crystal	symmetry	system	theory	remark	result	lab value
PtTe$_{2}$ (platinum ditelluride)	Pa$\bar{3}$	-	WC	-	mean atomic volume 25 Å^3/atom	PtTe2 (P-3m1): volume = 24.43 Å³/atom (diffraction)
AuSbSr$_{2}$	P4/mmm	-	PBEsol	-	longitudinal sound velocity v$_{l}$ (polycrystalline) 3.216 km/s; isotropic aggregate V$_{S}$ 1.797 km/s; elastic-constant Debye temperature T$_{D}$ 193.1 K	-
CSn$_{7}$	Cm	-	r²SCAN	-	DOS near E$_{F}$ (about ±0.2 eV) 0.243 states/eV per atom	-
O$_{2}$Ti$_{3}$VZr$_{2}$	Imm2	-	r²SCAN+D3(BJ)+SOC	-	mean atomic volume 14 Å^3/atom	-
CdCl$_{3}$	C2	-	WC	doubtful: it includes the strain energy of another functional's geometry	formation energy per atom -0.8 eV atom⁻¹	-
AuCaSb	P6$_{3}$mc	-	PET-OMAD-S (machine-learned potential)	-	shear modulus (VRH average) 29.74 GPa; Hill-averaged Young's modulus 76.74 GPa; elastic tensor component C$_{11}$ 122.9 GPa; elastic tensor component C$_{12}$ 70.55 GPa; elastic tensor component C$_{13}$ 37.33 GPa; elastic tensor component C$_{33}$ 63.02 GPa	-
LiNbO3-type zinc metatitanate	R3c	-1.5% isotropic strain within the (0001) plane	r²SCAN	-	out-of-plane strain normal to (0001) 1.403 %	-
SmNi2P2	Fmmm	-	PBEsol	-	longest Ni–neighbour distance in the first coordination sphere 2.260 angstrom	-